Simulation summary

| compound | space group | system | theory | result | observed |
|---|---|---|---|---|---|
| Hf₃Ni₂Zn | No. 123 | - | DFT (r2SCAN) | interband ε_2 at 3 eV 11; interband ε_2 at 5 eV 11 | - |
| YIrSi₂ | No. 71 | Ir-193 Mossbauer data | DFT (r2SCAN) | Ir Mössbauer isomer shift with respect to iridium metal 0.73 mm/s | - |
| LiMnVF₆ | No. 150 | - | r²SCAN+U | volume per atom 11.3 Å³/atom | volume = 11.32 Å³/atom (293 K, diffraction) |
| V₄Re | No. 166 | - | DFT (r2SCAN) | 3d-projected local density of states at the Fermi level per eV per vanadium atom 1.14; 5d-projected local density of states at the Fermi level per eV per rhenium atom 0.30 | - |
| SrAuIn₄ | No. 51 | - | DFT (r2SCAN) | computed E_gap 0.00 eV | - |
| HfZrPd4Zn2 | P4/mmm | - | DFT (r2SCAN) | interband ε_2 at 0.5 eV 87; interband ε_2 at 0.75 eV 63; interband ε_2 at 1 eV 27; interband ε_2 at 1.25 eV 9.9; interband ε_2 at 1.5 eV 5.7; interband ε_2 at 2 eV 6.4 | - |
| C11H18N4O2S2 | P-1 | - | r²SCAN+rVV10 | E(VB) − E(VB−1) 0.01 eV | - |
| RbYMnWO₆ | No. 4 | - | r²SCAN+U shifted to the HSE06 gap | refractive index approximately perpendicular to (001) at a wavelength of 589 nm 2.01; 589 nm refractive index along an indicatrix axis inclined at 4° to a 2.11; refractive index n_b at 589 nm 2.13 | - |
| Cs₂Pu₃O₈(TeO₃)₂ | No. 2 | - | r²SCAN+U | volume per atom 19.4 Å³/atom | - |
| Fr2CdTe2 | Ibam | - | r²SCAN+rVV10 | mean net atomic charge of Fr from Bader analysis 0.76 e; mean net atomic charge of Cd from Bader analysis 0.53 e; mean net atomic charge of Te from Bader analysis -1.03 e | - |
| Fe₃PtAs₈ | No. 10 | - | DFT (r2SCAN) | stiffness coefficient c11 262 GPa; stiffness coefficient c12 110 GPa; stiffness coefficient c13 65.8 GPa; stiffness coefficient c22 105 GPa; stiffness coefficient c23 48.5 GPa; stiffness coefficient c33 317 GPa | - |
| Ca₂LaScSe₄ | No. 10 | - | r²SCAN+rVV10 | average interband contribution to Im(ε) in the 800–2500 nm range 3.6 | - |
| MgSb2Se4 | C2/m | - | r²SCAN+rVV10 | Sb NQCC (absolute value) 199 MHz; highest nuclear quadrupole resonance frequency of antimony 59.8 MHz | - |
| Rb₂AgF₃ | No. 15 | - | DFT (r2SCAN) | distance between the nearest silver and fluorine atoms 2.13 angstrom; distance between the nearest rubidium and fluorine atoms 2.74 angstrom | - |
| LaRh6GeAs3 | P-6m2 | - | DFT (r2SCAN) | CIELAB lightness 78; colour parameter a* -3; CIE 1976 b* coordinate 1; chroma in the CIE L*a*b* colour space 3 | - |
| Mg₄In₁₀Ga | No. 87 | - | DFT (r2SCAN) | In 5s PDOS per atom integrated over occupied states 1.3; occupied In 5s band center relative to the Fermi level -5.17 eV; In 5p PDOS per atom integrated over occupied states 2.2; occupied In 5p band center relative to the Fermi level -2.88 eV; Ga 4s PDOS per atom integrated over occupied states 1.1; occupied Ga 4s band center relative to the Fermi level -6.45 eV | - |
| YbFeTeO6 | P-31c | - | r²SCAN+U | magnetization M 0.44 μB per atom | - |
| BaHgSe₂ | No. 26 | - | r²SCAN+rVV10 | m_e* (DOS) 0.41 m_e; effective density of states in the conduction band at 300 K 6.6e+18 cm^-3; spacing of the two lowest CBs 0.40 eV; hole effective mass 1.3 m_e; density of states effective mass of holes 1.8 m_e; effective valence band density of states (300 K) 5.9e+19 cm^-3 | - |
| C₁₄H₁₂CdN₄O₂S₂ | No. 2 | - | r²SCAN+rVV10 | ΔE_f -0.10 eV atom⁻¹ | - |
| Rb2NpZrO6 | Fm-3m | - | r²SCAN+U | energy above the convex hull 45 meV/atom; ρ 6.63 g cm⁻³ | - |
| Ba₄SrCa₃ | No. 31 | - | DFT (r2SCAN) | 5d-projected local density of states at the Fermi level per eV per barium atom 0.41; 4d-projected local density of states at the Fermi level per eV per strontium atom 0.30; 3d-projected local density of states at the Fermi level per eV per calcium atom 0.21 | - |
| ScPaGe₂O₈ | No. 119 | - | r²SCAN shifted to the HSE06 gap | long-wavelength index of refraction 1.96; high-frequency dielectric constant 3.84; index of refraction at 589 nm 2.00; double refraction at long wavelengths 0.063; 589 nm birefringence 0.066; constringence 35 | - |
| SrCu₄As₂ | No. 136 | - | DFT (r2SCAN) | distance between the nearest copper and arsenic atoms 2.51 angstrom; distance between the nearest strontium and arsenic atoms 3.02 angstrom | - |
| Ba₄CaInAl₅ | No. 187 | - | DFT (r2SCAN) | Re ε_r at 633 nm wavelength -1.0; imaginary permittivity ε″ at 633 nm 17 | - |
| K₂Tl₂HgBr₆ | No. 12 | - | r²SCAN+rVV10 | ΔE_f -1.18 eV atom⁻¹ | - |
| CeEu₂Si₄ | No. 71 | - | DFT (r2SCAN) | DOS at the Fermi level 0.71 per eV per atom | - |
| Mg₄Ag₄Zn₃ | No. 139 | - | DFT (r2SCAN) | Ag 4d PDOS per atom integrated over occupied states 9.9; occupied Ag 4d band center relative to the Fermi level -5.34 eV; Zn 3d PDOS per atom integrated over occupied states 10; occupied Zn 3d band center relative to the Fermi level -7.67 eV | - |
| Ni₆PtSb | No. 225 | - | DFT (r2SCAN) | bare conduction-electron plasma energy E_p 3.86 eV; lowest plasmon excitation energy 16.35 eV; localised surface plasmon Q factor (−ε_1/ε_2) for 633 nm light 0.66; solar absorptance of an opaque sample 31 %; daylight transmission at 10 nm thickness 24 %; average interband contribution to Im(ε) in the 800–2500 nm range 61 | - |
| LaCo2Ni | R3m | - | DFT (r2SCAN) | magnetization M 0.00 μB per atom | - |
| Ba2BiO4 | C2 | - | r²SCAN shifted to the HSE06 gap | refractive index along the c axis at 589 nm 0.81; refractive index n_b at 589 nm 0.80; index of refraction for 589 nm light polarized perpendicular to the bc-plane 2.25 | - |
| TaFeNiAl | No. 216 | - | r²SCAN + SOC | m_L(Fe) with spins along the a direction 0.018 μB; m_L(Ni) with spins along the a direction 0.055 μB | - |
| Rh3Sb | P63/mmc | - | DFT (r2SCAN) | R(450 nm) 58 %; R(550 nm) 67 %; R(633 nm) 65 %; R(650 nm) 64 % | - |